In3Al5P8 in Cm, neutral In-on-P antisite (site 6 of 8), 32-atom cell; r2SCAN meta-GGA (remark: doubtful); net μ<sub>spin</sub> per cell: 0.222 μB; highest spin magnetic moment among all atomic sites: 0.019 μB
MoSeTe in P6<sub>3</sub>mc, No. 186, free-standing 2D crystal, 3L; DFT-LDA (remark: doubtful); ionization potential (IP): 5.71 eV
Ta2NbW5C2N6 in I4mm; PET-OMAD-S (machine-learned potential) (remark: doubtful: it relaxed to a cell whose proportions differ from the given one's by over 8%); shear modulus (VRH average): 115.1 GPa; polycrystalline Young's modulus (Hill): 308.2 GPa; max. Γ phonon freq. (computed cell): 732.5 cm-1; formation energy referenced to the P4mm phases of TaNb<sub>3</sub>CN<sub>3</sub> and TaW<sub>3</sub>CN<sub>3</sub>: 26.09 meV per atom; Voigt-Reuss-Hill Poisson ratio ν<sub>VRH</sub>: 0.338; longitudinal sound speed in the polycrystalline material: 5.684 km s⁻¹
Ta<sub>3</sub>Cu (111) in Pm-3m, No. 221, 7.0 Å slab; PW91; D(E) averaged from about 0.2 eV below to about 0.2 eV above E<sub>F</sub>: 1.022 states/eV per atom
WMoS<sub>2</sub>Se<sub>2</sub> in P-6m2, No. 187, Nb<sub>Mo</sub>, substituted fraction x = 1/4; PET-OMat-S+D3(BJ) (machine-learned potential); substitution energy: -0.73 eV
alpha-quartz SiO<sub>2</sub> in P3<sub>2</sub>21, No. 154; SCAN; calculated widest DOS gap near the Fermi level E<sub>F</sub>: 6.504 eV; calculated highest occupied to lowest unoccupied eigenvalue gap: 6.504 eV; vs measured: band gap = 9.0 eV (quartz, approximate)
Ga2CO in P3m1, (11-20) surface, 8.3 Å film; r2SCAN meta-GGA (remark: doubtful: it includes the strain energy of another functional's geometry); surface formation energy: 1.17 J/m2
GaAl3As3Sb in Cm, (010) surface, 4.1 Å film; MACE-MPA-0+D3(BJ) (machine-learned potential); surface formation energy: 0.76 J/m2
NaYF<sub>4</sub>, (11-20)-cut slab, parent-cubic {110} orientation, with a thickness of about 8 Å; DFT (PBE); calculated lowest direct band-gap energy E<sub>dir</sub>: 6.205 eV
D019 Ti3Ga in P63/mmc, Al substituting for Ga, 1 in 6; DFT (PBEsol); substitution energy: 0.30 eV
MoO<sub>3</sub> in P6/mmm, No. 191; DFT (PBE); volume per atom: 15.2 A^3/atom; vs measured: MoO3 (Pnma): volume = 12.68 Å³/atom (293 K, diffraction)
pseudobrookite-type MgTi<sub>2</sub>O<sub>5</sub>; DFT (PBEsol); volume per atom: 11.3 A^3/atom; vs measured: volume = 11.37 Å³/atom (diffraction)